formula & space group & method & remark & magnetization M [μ_B/atom] & measured \\
\hline
CsCl-type LuPd & Pm-3m & AM05 & - & 0.00 & - \\
CrSi & P2_13 & HSE06+D3 & - & 0.26 & - \\
cubic antiperovskite MgNi3C & - & PBE & - & 0.00 & - \\
MgFe2O4 & Imma & r²SCANh & - & 0.00 & MgFe2O4 (spinel, Fd-3m): saturation moment per atom 0.157 μB (extrapolated to 0 K) \\
Heusler Co2TiSn & Fm-3m & HSE06 & - & 0.51 & saturation moment per atom 0.5 μB (low temperature compared to Tc, SQUID magnetometry) \\
CrB & Cmcm & rVV10 & - & 0.00 & - \\
hexagonal Ce3Al & - & HSEsol & - & 1.03 & - \\
fcc Ca & Fm-3m & PBE & - & 0.00 & - \\
CaC2-type KO2 & - & B3LYP & in its own antiferromagnetic order & 0.00 & - \\
C16 Zr2Ni & I4/mcm & optB88-vdW & - & 0.00 & - \\
La4FeSb2S10 & Pbcm & r²SCAN & in its own antiferromagnetic order & 0.00 & - \\
olivine LiMnPO4 & - & PBE+D3 & D3 may have made this false; in its own antiferromagnetic order & 0.00 & - \\
rhombohedral CrBr3 & - & PBE+D3 & D3 may have made this false & 0.75 & saturation moment per atom 0.75 μB (layered rhombohedral, magnetization) \\
ScOs2 & P63/mmc & HSEsol & - & 0.13 & - \\
half-Heusler MnNiSb & F-43m & r²SCAN+D4 & - & 1.35 & net moment 1.34 μB/atom (at 5 K, by SQUID magnetometry, on a polycrystal of several large grains) \\
CeIr2 & Fd-3m & PBE0 & - & 0.33 & - \\
delta-MoN & P6_3mc & rVV10 & - & 0.00 & - \\
beta-Nb3Br8 & - & r²SCAN & in its own antiferromagnetic order & 0.00 & - \\
CsGdHgSe3 & Cmcm & r²SCAN+D3 & in its own antiferromagnetic order & 0.00 & - \\
MoF5 & C2/m & LDA & - & 0.00 & - \\
Mn3O4 & I41/amd & optB86b-vdW & in its own antiferromagnetic order & 0.00 & saturation moment per atom 0.264 μB (body-centred tetragonal) \\
alpha-Ti2O3 & - & revPBE+D3 & - & 0.00 & - \\
Y-211 (BaY2CuO5) & - & PBE+D3 & in its own antiferromagnetic order & 0.00 & - \\
B2 HfRu & Pm-3m & MS2 & - & 0.00 & - \\